First-principles data

When CuGa4AlTe8 (P-42m) is calculated with LDA, the bulk elastic modulus is 40 GPa.

When ZrMoN (P4/nmm) is calculated with GGA-PBEsol (remark: without LO-TO splitting), the highest-frequency Γ mode without LO–TO splitting is 566 cm^-1.

We ran evGW0@r²SCAN on ordered Na0.5Li0.5BeSb (P-3m1) (+3.6% uniaxial strain along [11-20]) and found that its calculated minimum direct band gap is 1.942 eV.

When Hf2MoCu (P4/mmm) is calculated with GGA-PBEsol (remark: without LO-TO splitting), the highest-frequency Γ mode without LO–TO splitting is 197 cm^-1.

When K2TeI4 (I4/mmm) is calculated with LDA, the lowest zone-centre optic mode frequency (negative when imaginary) is 34.91 cm^-1, the average high-frequency dielectric constant is 5.168 and the zero-frequency electronic refractive index (directional average) is 2.273.

We ran PET-OMat-S (machine-learned potential) on SnAu2InSb2 (P-4m2) (remark: without LO-TO splitting) and found that its highest-frequency Γ mode without LO–TO splitting is 128 cm^-1.

We ran HSE on RbK4CuSb2 (R-3m) and found that its ΔE_f is -0.4 eV atom⁻¹.

When Mg3TaNb2N6 (C2/m) is calculated with HSE, the density of states within about 0.4 eV of the Fermi energy is 0.260 states/eV per atom.

When Al2B6N5P3 (P3m1) is calculated with r²SCAN, the ΔE_f is -0.6 eV atom⁻¹.

We ran r²SCAN on CaPdAuAg (I-4m2) and found that its density of states within about 0.2 eV of the Fermi energy is 0.252 states/eV per atom, its average Fermi velocity is 9.157 10⁵ m/s, its intraband plasma frequency ω_p (isotropic average) is 5.529 eV, its in-plane Drude plasma frequency is 5.422 eV, its c-axis Drude plasma frequency is 5.738 eV and its ρ_0λ averaged over transport directions is 15.29 10⁻¹⁶ Ω m².

When bromellite (beryllium oxide) (+1% biaxial strain in the (10-10) plane) is calculated with LDA, the volume per atom is 7 Å^3/atom. Experiment gives unstrained BeO (P63mc) a volume of 6.90 Å³/atom (diffraction).

We ran PET-OMAD-S (machine-learned potential) on Pt2AgGa (P4/mmm) (remark: without LO-TO splitting) and found that its highest-frequency Γ mode without LO–TO splitting is 227 cm^-1.

We ran GGA-PBEsol on NaLiBF5 (C2/c) and found that its elastic Debye temperature θ_D is 385.5 K.

We ran r²SCAN on titanium orthosilicate (P2/c) and found that its theoretical density is 4.339 g cm⁻³, its average nearest-neighbor distance ⟨d_NN⟩ is 1.792 Å, its lattice parameter a is 4.357 Å, its b is 5.235 Å, its cell parameter along the c axis is 4.699 Å and its lattice angle β of the conventional cell is 92.33 degrees.

We ran GGA-PBEsol on Ni2In2Sb (P-3m1) and found that its bulk elastic modulus is 104 GPa.

When K2GaH5 (P4/mmm) is calculated with LDA, the ΔE_f is -0.2 eV atom⁻¹.